First-principles data

Crystal, Symmetry, Case, experiment, Functional, Volume [Å³/atom]
α-Ge3N4, -, "biaxial ε_∥ = +1%, (10-10) plane", -, DFT (PBEsol), 12.6
In2GaSb3, Imm2, -, -, DFT (PBEsol), 32.5
LaBiSc2O6, P-3m1, -, -, DFT-LDA, 14.2
ordered Sn0.25Si0.5Ge0.25O2, P-1, -, -, rigid-ion Morse (force field), 9.5
SrFeOTe, Cmcm, -, -, DFT (PBEsol), 21.6
Li6In5Al, P3m1, -, -, DFT-LDA, 18.1
rhombohedral LiNiO2, -, -, -, SCAN, 8.4
L12 FeNi3, -, uniaxial [111] strain of +1.5%, unstrained FeNi3 (Pm-3m): volume = 11.14 Å³/atom (diffraction), DFT (PBEsol), 10.7
TaNbMo2C2, P3m1, P3m1 order with 10% unlike pairs, -, DFT-LDA, 12.8
SiC, P-6m2, P-6m2 starting geometry, SiC (R3m): volume = 10.33 Å³/atom (diffraction), rev-vdW-DF2, 13.8
Fe2CoPd, P4mm, -, -, DFT (PBEsol), 12.1
BaZnVO4, I4mm, at p = 2.5 GPa, -, DFT-LDA, 13.1
Pb2TiSnO6, P4/mmm, at p = 10 GPa, -, PET-MAD-S 1.6 (machine-learned potential), 12.3
hexagonal diamond Si, -, -, Si (Fd-3m): volume = 20.02 Å³/atom (diffraction), DFT-LDA, 19.8
CSi2, I-4m2, -, -, GFN1-xTB (tight binding), 14.3
HfZr2N3, P-3m1, -, -, PET-OMat-S (machine-learned potential), 12.0
ordered In0.5Ga0.5P, P3m1, "biaxial ε_∥ = -3%, (0001) plane", -, MACE-MPA-0+D3(BJ) (machine-learned potential), 22.1
Sr2ZrTiO6, I4/m, -, -, rigid-ion Morse (force field), 13.1
Ta2Co, I4/mcm, -, volume = 15.49 Å³/atom (diffraction), SevenNet-0 (machine-learned potential), 15.6
Cr2NbMoN4, P3m1, "biaxial ε_∥ = +1%, (0001) plane", -, DFT (PBEsol), 9.2
ordered Cd0.5Zn0.5Se0.5Te0.5, P3m1, -, -, DFT-LDA, 27.6
ordered In0.5Al0.5Sn2O, P-6m2, -, -, SevenNet-0 (machine-learned potential), 24.0
Ba2LiSbO4, P4/mmm, -, -, SevenNet-0 (machine-learned potential), 19.6
L12 Ni3Mn, -, -, volume = 11.60 Å³/atom (diffraction), DFT (PBE), 11.3